Calculated properties

Task: estimate the HSE06 hybrid DFT result for CuGa2O2(PO4) (C2/m).
Answer: mean atomic volume 19.1 Å^3/atom

Task: estimate the r2SCAN meta-GGA result for Zr8Rh4Cu4InSn7 (P2).
Answer: mean atomic volume 20.5 Å^3/atom

Task: estimate the r2SCAN+U result for CuMn2AlO6 (Ibca).
Answer: mean atomic volume 9.7 Å^3/atom

Task: estimate the r2SCAN+U result for NiTc2O8 (P-3).
Answer: mean atomic volume 15.7 Å^3/atom

Task: estimate the r2SCAN meta-GGA result for Y2Ge3 (Immm).
Answer: mean atomic volume 21.8 Å^3/atom

Q: What does r2SCAN meta-GGA give for BaSrMg2Ta2N6 (Pmmn)?
A: The mean atomic volume is 14.5 Å^3/atom.

Q: What does r2SCAN meta-GGA give for Ba2SrMgTa2O9 (P63/mmc)?
A: The mean atomic volume is 14.0 Å^3/atom.

Task: estimate the r2SCAN+D3 result for ZrSb3 (P21/m).
Answer: mean atomic volume 25.6 Å^3/atom

Q: What does r2SCAN meta-GGA give for Sm3AlS6 (Cmc21)?
A: The mean atomic volume is 24.0 Å^3/atom.

Task: estimate the r2SCAN meta-GGA result for RbB4CN3 (Cmcm).
Answer: mean atomic volume 14.3 Å^3/atom

Q: What does r2SCAN meta-GGA give for Ra2B2O5 (P21/c)?
A: The mean atomic volume is 17.0 Å^3/atom.

Q: What does HSE06 hybrid DFT give for LiCuMgSnS4 (I-4)?
A: The mean atomic volume is 21.5 Å^3/atom.

Task: estimate the r2SCAN meta-GGA result for KCdZn2(BO3)2F (P-31c).
Answer: mean atomic volume 12.7 Å^3/atom
When it is measured, the volume is 12.81 Å³/atom (295 K, diffraction).

Q: What does HSE06 hybrid DFT give for Zn3(AsO4)2 (Cmce)?
A: The mean atomic volume is 11.0 Å^3/atom.
When Zn3(AsO4)2 (P21/c) is measured, the volume is 11.87 Å³/atom (diffraction).

Q: What does r2SCAN meta-GGA give for Pt2Al (I4/mmm)?
A: The mean atomic volume is 14.6 Å^3/atom.

Task: estimate the r2SCAN meta-GGA result for Li3Mg24Zn8Al3HfO40 (P3).
Answer: mean atomic volume 9.4 Å^3/atom

Task: estimate the r2SCAN meta-GGA result for Hf5Ni21Pt5Te10 (I4).
Answer: mean atomic volume 17.2 Å^3/atom

Task: estimate the r2SCAN+rVV10 result for Cs2MgBr4 (I4/mmm).
Answer: mean atomic volume 35.9 Å^3/atom

Q: What does r2SCAN meta-GGA give for Ti3Al (P63/mmc)?
A: The mean atomic volume is 16.6 Å^3/atom.
Experiment gives it a volume of 16.72 Å³/atom (300 K, diffraction).

Task: estimate the r2SCAN meta-GGA result for Ba2Cu4AlSi (P-3m1).
Answer: mean atomic volume 22.1 Å^3/atom

Task: estimate the r2SCAN meta-GGA result for Sc2W5B7 (Cmcm).
Answer: mean atomic volume 10.8 Å^3/atom

Q: What does r2SCAN meta-GGA give for Ba6ZnSnO2 (Pmma)?
A: The mean atomic volume is 32.6 Å^3/atom.

Q: What does r2SCAN meta-GGA give for Ti2FeH2 (I4/mmm)?
A: The mean atomic volume is 9.8 Å^3/atom.

Q: What does r2SCAN meta-GGA give for Ba2Au12Ge7 (P-3)?
A: The mean atomic volume is 20.5 Å^3/atom.